Computed values

[HSE] ZrCu3 (0001) surface (P63/mmc, no. 194), 10.4 Å film: work function = 4.05 eV
[TM] CrB-type zirconium monosilicide (100) surface, 5.6 Å film: work function = 3.95 eV
[GGA-PBEsol] Co3Pt2Ni4, (100)-cut slab, about 11 Å thick (on the ordered crystal's own axes), with Ru for the outermost Ni: work function = 4.68 eV
[HSE12] MgHfSb (001) surface (P4/nmm, no. 129), 14.7 Å film: work function = 3.94 eV
[HSE] YZr2Ga (110) surface (Cmcm, no. 63), 4.2 Å film: work function = 2.87 eV
[GGA-PBEsol] Co6Ga5Al (Cmmm), (010) surface, 6.0 Å film: work function = 4.92 eV
[GGA-PBEsol] BaMg5Pt2 (100) surface (Immm, no. 71), 10.8 Å film: work function = 3.38 eV
[HSE] LaNi2SbN (Cmcm), (100) surface, 7.5 Å film: work function = 4.14 eV
[HISS+SOC] Zr3Au (110) surface (P4/mmm, no. 123), 11.3 Å film: work function = 3.84 eV
[r²SCAN] Ru2AuAl3, (110) film, about 11 Å thick (on the ordered crystal's own axes), with Ga for the outermost Al: work function = 4.72 eV
[r²SCAN] 4Hb-tantalum disulfide, atomically thin sheet, 3 layers: work function = 5.16 eV [measured: TaS2 (P-3m1): work function 5.2 eV]
[r²SCAN] InGaO2 (R-3m), (10-10) surface, 5.2 Å film: work function = 5.61 eV